First-principles data

ThCdSe₃ [Cmcm] by r2SCAN+rVV10 → volume 25.5 Å³ per atom
Zn₁₄As₂S₁₇ [Amm2] by r2SCAN+rVV10 → volume 20.8 Å³ per atom
GaZr₂Sb₃ [P-4m2] by DFT-r2SCAN → volume 22.6 Å³ per atom
Bi₂Pt₂Sr₃I [P6₃/mmc] by r2SCAN+rVV10 → volume 31.2 Å³ per atom
LaNiRh2B2 [Cmmm] by DFT-r2SCAN → volume 12.9 Å³ per atom
Si₂O₃H₃F₅ [P1] by r2SCAN+rVV10 → volume 8.0 Å³ per atom
MnLiP₂ [P6₃/mmc] by DFT-r2SCAN → volume 13.6 Å³ per atom
hexagonal MoSi₂ by DFT-r2SCAN → volume 13.3 Å³ per atom [measured: MoSi2 (I4/mmm): volume = 13.42 Å³/atom (diffraction)]
AlLiK₂H₃F₃ [R-3m] by r2SCAN+rVV10 → volume 12.0 Å³ per atom
CdAgBr₃ [R3c] by DFT-HSE06 → volume 28.2 Å³ per atom
ordered Ta₀.₅Nb₀.₅Te₂ [P2/m] by r2SCAN+rVV10 → volume 27.3 Å³ per atom
LiNa₂B₃O₆ [C2/c] by DFT-r2SCAN → volume 10.2 Å³ per atom